Computed values

When RbAg2FeV2O8 (space group P-3, trigonal) is calculated with PBEsol+U+V (U and V by linear response), the DFT+U+V bandgap Eg (PBEsol functional) is 2.72 eV.

When Hg2Pd2Se3S (space group P1) is calculated with vdW-DF-cx, the enthalpy of formation is -0.23 eV/atom.

We ran DFT (r2SCAN) on Ba2ZrSnO6 (space group Fm-3m) and found that its r2SCAN electronic dielectric constant is 4.26.

We ran DFT (PBE) on La2CeAu3Te3 (space group P-62m, hexagonal) and found that its computed Eg is 0.00 eV.

When GeF2 (space group P213) is calculated with r2SCAN+rVV10, the mean atomic volume is 16.5 Å³ per atom. In the lab, GeF2 (P212121) shows a volume of 16.73 Å³/atom (diffraction).

We ran DFT (r2SCAN) on Ca3InSb3 (space group Pnma, orthorhombic) and found that its computed Eg is 0.46 eV.

When Ba2Mo2O7Br2 (space group C2/m) is calculated with hybrid DFT (HSE06), the computed Eg is 0.47 eV.

We ran DFT (r2SCAN) on strontium iron niobate (Sr2FeNbO6) (space group Fm-3m, cubic) and found that its mass per unit volume is 5.54 g/cm^3, its energy above the convex hull of competing phases is 5 meV/atom and its cohesive energy Ec is 6.03 eV/atom.